DFT results

- NbFeSb in F-43m: PBE0 Debye characteristic temperature 422 K [experiment: Debye temperature 375 K (polycrystal, calorimetric, C/T vs T² fit below 11 K)]
- B4 W1 in #194: rev-vdW-DF2 stiffness matrix element C33 969 GPa, stiffness matrix element C44 150 GPa, stiffness matrix element C66 217 GPa
- B11 ZrAg: SCAN volume 19.8 Å³ per atom [experiment: volume 19.85 Å³/atom (diffraction)]
- dhcp La: optB86b-vdW volume 34.9 Å³ per atom [experiment: volume 37.42 Å³/atom (diffraction)]
- spinel MnCr2S4 in #227: rVV10 sound velocity, longitudinal 5.87 km s⁻¹, shear wave velocity 3.07 km s⁻¹, Debye characteristic temperature 387 K
- rock-salt CdO: PBE (remark: without LO-TO splitting) ω_max(Γ) 228 cm^-1 [experiment: highest zone-centre phonon 262 cm⁻¹ (rocksalt, infrared measurements)]
- S4 Tl3 V1 in #217: r²SCAN-L volume 27.7 Å³ per atom [experiment: volume 26.41 Å³/atom (diffraction)]
- corundum-type Mg4Ta2O9 in #165: HSE06+D3 calculated smallest direct gap 6.05 eV
- Co1 P1 in #62: revPBE bulk modulus 187 GPa
- N4 Th3 in #166: vdW-DF2 calculated smallest direct gap 2.11 eV
- Cr1 F2 in #14: OFR2 volume 12.9 Å³ per atom [experiment: volume 12.96 Å³/atom (diffraction)]
- A15 Nb3Al: HSE06 a 5.160 Å [experiment: a = 5.186 Å (cubic)]
- rutile-type ZnF2: r2SCAN (remark: the highest polar mode's) zone-center TO phonon frequency 388 cm^-1
- La1 Te3 in #63: AM05 sound velocity, longitudinal 2.22 km s⁻¹, shear wave velocity 1.33 km s⁻¹, Debye characteristic temperature 80.1 K [experiment: Debye temperature 180 K (from the low-temperature heat capacity, on a single crystal)]
- Cd1 Ge2 Na2 Se6 in #9, geometry optimized at the r²SCAN+rVV10 level: G0W0@r²SCAN calculated VBM–CBM gap 3.04 eV
- CdCr2S4 thiospinel: PBEsol high-frequency dielectric constant 11.0 [experiment: electronic permittivity 6.9 (295 K, far-infrared spectra)]
- Ce1 In3 in #221: r²SCANh Ce spin magnetic moment m_s 1.02 μ_B [experiment: ordered moment 0.5 μB (cubic AuCu3 type, for Ce, neutron diffraction)]
- olivine-type Cd2GeO4 in Pnma: PBEsol formation energy -1.42 eV per atom
- rock-salt NaF: PBE0 (remark: of the electrons alone, at long wavelengths) index of refraction 1.33, birefringence Δn 0.000 [experiment: refractive index 1.32 (visible spectrum)]
- RbCu2VS4 in Ama2: HSE06+D3 calculated VBM–CBM gap 2.14 eV [experiment: band gap 1.45 eV (optical measurement)]
- Heusler Ru2MnGa in Fm-3m: rev-vdW-DF2 (remark: in its own antiferromagnetic order) net magnetic moment μ 0.00 μB/atom
- Ag1 Y1 in #221: rVV10 a 3.654 Å [experiment: a = 3.61 Å (diffraction)]
- rutile-type CrO2: r²SCAN+U volume 9.5 Å³ per atom [experiment: volume 9.50 Å³/atom (diffraction)]
- Ni2MnIn in Fm-3m: r2SCAN Ni spin magnetic moment m_s 0.53 μ_B, Mn spin magnetic moment m_s 3.85 μ_B [experiment: ordered moment 0.34 μB (for Ni, 15 K, XMCD), ordered moment 3.7 μB (for Mn, 15 K, XMCD)]